1. Hf2CN [P4/mmm]: DFT-PBEsol lattice parameter along the a axis 3.217 angstrom, c-axis length 4.547 angstrom
2. Ge5STe4(0 1 0) [Cm], 4.2 Å film: DFT-PBE calculated bandgap energy 0.77 eV
3. HfZrO4 [I41/a], neutral vacancy on the hafnium sublattice (V_{Hf}), 24-atom cell, from the pure elements: DFT-PBEsol E_form 16.64 eV
4. C11b HfPd2, under +2.4% of biaxial strain in the (001) plane: DFT-PBE lattice parameter along the a axis 3.510 angstrom, c-axis length 8.575 angstrom; vs observed: unstrained HfPd2 (MoSi2 type, I4/mmm): a = 3.399, c = 8.658 Å
5. ZnS, slab cut parallel to the (110) plane, about 10 Å thick, with Se for the outermost S: DFT-PBEsol valence band maximum below the vacuum level 5.67 eV
6. orthorhombic ZnGeN2 [Pna21], (010) surface, 9.7 Å film: HSE06@PBE calculated bandgap energy 2.79 eV; vs observed: bulk ZnGeN2 (beta-NaFeO2-type orthorhombic, Pna21): band gap 3.4 eV (powder, UV-vis diffuse reflectance)
7. InGa3As4 [Amm2], neutral In vacancy, 32-atom cell: DFT-PBEsol average outward breathing displacement of the defect's nearest neighbours -0.406 angstrom, largest atomic shift in the host crystal 0.492 angstrom
8. HfSnO4 [P-421m], neutral vacancy on the hafnium sublattice (V_{Hf}), 48-atom cell: DFT-PBEsol average outward breathing displacement of the defect's nearest neighbours 0.128 angstrom, largest atomic shift in the host crystal 0.234 angstrom
9. fluorite-type Al2Cu(1 1 1), 16.5 Å film: WC (remark: doubtful: it includes the strain energy of another functional's geometry) surface energy per unit area 1.38 J m⁻²
10. Ag2CuSn [Pmn21], (100) surface, 4.6 Å film: DFT-PBEsol (remark: doubtful) density of states N(E) averaged over approximately EF ± 0.2 eV 0.503 states/eV per atom
11. Al5InAs6 [Cm]: DFT-HSE06 calculated Eg (direct) 2.345 eV
12. A-type Sc2O3(0001), 5.5 Å film: DFT-PBEsol surface energy per unit area 0.61 J m⁻²